Comparing methods with experiment: lattice constant c

KCrF3 (I4/mcm). Calculations give 8.242 Å with DFT (PBEsol). In the lab it is 8.023 Å (tetragonal perovskite, 300 K, neutron powder diffraction) and 8.01 Å (tetragonal distorted perovskite).

tetragonal BaTiO3. Calculations give 4.11 Å with r2SCAN meta-GGA, 4.227 Å with DFT (PBE), 3.975 Å with DFT-LDA, 4.054 Å with DFT (PBEsol) and 4.129 Å with PBE0. In the lab it is 4.038 Å (tetragonal perovskite, 298 K) and 4.032 Å (tetragonal perovskite).

CdI2-type SnSe2. Calculations give 6.527 Å with r2SCAN meta-GGA, 6.149 Å with DFT (PBEsol), 7.015 Å with DFT (PBE), 6.958 Å with PBE0 and 5.889 Å with DFT-LDA. Experiment gives 6.141 Å (diffraction), 6.14 Å (single crystal) and 6.136 Å (diffraction).

β-TeO3. Calculations give 13.13 Å with DFT (PBEsol), 13.23 Å with DFT (PBE), 13.01 Å with HSE06 hybrid DFT and 13.06 Å with r2SCAN meta-GGA. Experiment gives 13.02 Å (powder X-ray diffraction).

GdAu2Si2 (I4/mmm). Calculations give 10.14 Å with DFT (PBEsol). Experiment gives 10.159 Å (ThCr2Si2 type, X-ray powder diffraction) and 10.165 Å (diffraction).

GdNi4B (P6/mmm). Calculations give 6.958 Å with PBE+U. Measurements give 6.933 Å (298 K) and 6.96 Å (298 K).

TbTi2Ga4 (I4/mmm). Calculations give 5.378 Å with DFT (PBEsol). In the lab it is 5.478 Å (YbMo2Al4 type).

CsAgF3 (I4/mcm). Calculations give 8.688 Å with DFT (PBEsol) and 8.721 Å with r2SCAN meta-GGA. In the lab it is 8.52 Å (powder, X-ray diffraction).

SmNi3Ge3 (I4/mmm). Calculations give 24.91 Å with DFT (PBEsol). Experiment gives 25.137 Å (diffraction).

Sr2Sb (I4/mmm). Calculations give 17.8 Å with r2SCAN meta-GGA. Measurements give 17.41 Å (X-ray diffraction) and 17.405 Å (diffraction).

Sr2H3I (P-3m1). Calculations give 7.675 Å with r2SCAN meta-GGA and 7.717 Å with DFT (PBE). Measurements give 7.749 Å.

langasite-type Sr3Ga3TaSi2O14. Calculations give 5.079 Å with HSE06 hybrid DFT, 5.015 Å with DFT-LDA, 5.079 Å with r2SCAN meta-GGA, 5.125 Å with DFT (PBE) and 5.175 Å with RPBE. Measurements give 5.077 Å (single crystal, single-crystal X-ray diffraction) and 5.078 Å (diffraction).

LuCu2Si2 (I4/mmm). Calculations give 9.947 Å with r2SCAN meta-GGA and 9.923 Å with DFT (PBEsol). In the lab it is 9.995 Å (ThCr2Si2 type, powder, 300 K, X-ray diffraction).

K3Ir2O6 (R-3). Calculations give 10.59 Å with r2SCAN meta-GGA. Measurements give 10.505 Å (100 K, diffraction) and 10.542 Å (290 K, diffraction).

LiSbS2 (R-3). Calculations give 9.395 Å with r2SCAN meta-GGA. In the lab it is 9.207 Å (experimental cell quoted from the ICSD).

RbBiF6 (R-3). Calculations give 7.797 Å with r2SCAN meta-GGA and 8.103 Å with HSE06 hybrid DFT. In the lab it is 7.889 Å (diffraction) and 7.89 Å (powder).